Calculated properties

Within r2SCAN0, skutterudite CoSb₃ is found to have a bulk modulus K of 95 GPa. Experimentally, it has a bulk modulus of 95 GPa (skutterudite (CoAs3 type), powder, high-pressure XRD).